Calculated properties

Q: What does PBE give for B20 cobalt monosilicide (ε_[001] = -1%, uniaxial)?
A: The ρ_calc is 6.680 g/cm³, the avg. NN distance r_NN is 2.313 Å, the minimum distance from Co to its nearest neighbors is 2.313 Å, the longest center-to-vertex distance in the Co coordination polyhedron is 2.727 Å and the mean transverse strain ε_trans is 0.290 %.
In the lab, unstrained CoSi (cubic, P213) shows a density of 6.6 g/cm³.

Task: estimate the MS2 result for AuMn (space group Pm3̄m) (with the lattice vectors of AuZn).
Answer: DOS within ~0.2 eV of E_F 0.466 states/eV per atom, average Fermi velocity 7.944 10⁵ m/s, spin polarisation near the Fermi level -36.10 % and max. atomic spin moment m_s 3.870 Bohr magnetons
When unstrained AuMn (phase not stated) is measured, the ordered moment is 4.6 μB (for Mn, neutron diffraction).

Task: estimate the PET-OMat-S (machine-learned potential) result for D022 tantalum trialuminide (ε_[001] = -1%, uniaxial).
Answer: atomic volume 16 Å3/atom
In experiments on unstrained TaAl3 (I4/mmm), the volume is 15.75 Å³/atom (293 K, diffraction).

Task: estimate the HSE06 result for hafnium orthosilicate (HfSiO₄) (space group P4̄m2).
Answer: calculated energy gap 4.1 eV
Experiment gives HfSiO4 (amorphous) a band gap of 6.0 eV.

Task: estimate the PBEsol result for orthorhombic platinum silicide (ε_[100] = +1%, uniaxial).
Answer: DOS within ~0.2 eV of E_F 0.237 states/eV per atom, ΔE vs. the undeformed cell 0.984 meV per atom and uniaxial stress (tension positive) 2.056 GPa

Task: estimate the PET-OMat-S (machine-learned potential) result for antifluorite diiridium phosphide (remark: without LO-TO splitting).
Answer: top zone-centre optical mode 303 1/cm

Task: estimate the AM05 result for MgPbHfTiO₆ (space group F4̄3m).
Answer: calculated energy gap 1.9 eV

Task: estimate the PET-OMAD-S (machine-learned potential) result for ordered CdS₀.₂₅Se₀.₅Te₀.₂₅ (space group P3m1) (+2% (0001) biaxial strain, out-of-plane dimension fixed).
Answer: ΔE vs. the undeformed cell 7.750 meV per atom and mean in-plane stress σ_∥ (positive = tensile) 2.047 GPa

Q: What does PBE give for ZrTi₂O₆ (space group C222)?
A: The ΔH_f is -3.1 eV atom⁻¹.

Q: What does SCAN give for GeSiN₂O (space group Cm) ((001) plane strained biaxially by -3.6%)?
A: The atomic volume is 12 Å3/atom.

Task: estimate the SevenNet-l3i5 (machine-learned potential) result for LuTiSeO6 (space group P312) (at 8 GPa).
Answer: atomic volume 11 Å3/atom

Q: What does PET-OMAD-S (machine-learned potential) give for Heusler LuCu₂In (remark: without LO-TO splitting)?
A: The top zone-centre optical mode is 153 1/cm.

Task: estimate the PBE result for Hf₂ZrNbO₈ (space group Pmm2) (ε_[001] = +1.2%, uniaxial) (remark: doubtful).
Answer: DOS within ~0.4 eV of E_F 0.259 states/eV per atom

Task: estimate the PET-OMat-S (machine-learned potential) result for In4NPAs2 (space group P1) (P1 order with 50% unlike pairs).
Answer: ΔH_f -0.1 eV atom⁻¹

Task: estimate the PET-OMAD-S (machine-learned potential) result for ordered Ta₀.₅Nb₀.₅Mo (space group P2/m).
Answer: atomic volume 16 Å3/atom

Task: estimate the optB88-vdW result for carbon (C) (space group Fd3̄m).
Answer: calculated min. direct gap 5.646 eV
Measurements on C (Fd-3m) find a smallest direct gap of 7.4 eV (diamond, 298 K).